Calculated properties

formula & space group & system & functional & bulk elastic modulus [GPa] & experiment \\
\hline
PbSi & No. 194 & - & DFT-PBEsol & 57 & - \\
CsTlBr2 & P-3m1 & - & PET-MAD-S 1.6 (machine-learned potential) & 15 & - \\
tungsten mononitride & No. 194 & - & DFT-PBEsol & 393 & WN (P-6m2): bulk modulus 383 GPa \\
cubic cesium lead chloride & - & at 2 gigapascals & DFT-PBE & 31 & CsPbCl3 (cubic perovskite, Pm-3m) at ambient pressure: bulk modulus 20.5 GPa (323 K, adiabatic, from single-crystal constants, pulse ultrasonic elastic constants) \\
Ge$_2$MgO$_6$Zn & No. 146 & - & SevenNet-l3i5 (machine-learned potential) & 161 & - \\
nickel oxide & No. 166 & - & DFT-PBEsol & 224 & bulk modulus 170.99 GPa (trigonal, single crystal, 296 K, isothermal, Hill average, ultrasonic pulse) \\
W-Nb-Mo compound WNbMo$_2$ & No. 225 & - & DFT-r2SCAN & 260 & - \\
Hg3SeTe2 & P3m1 & - & PET-OMAD-S (machine-learned potential) & 43 & - \\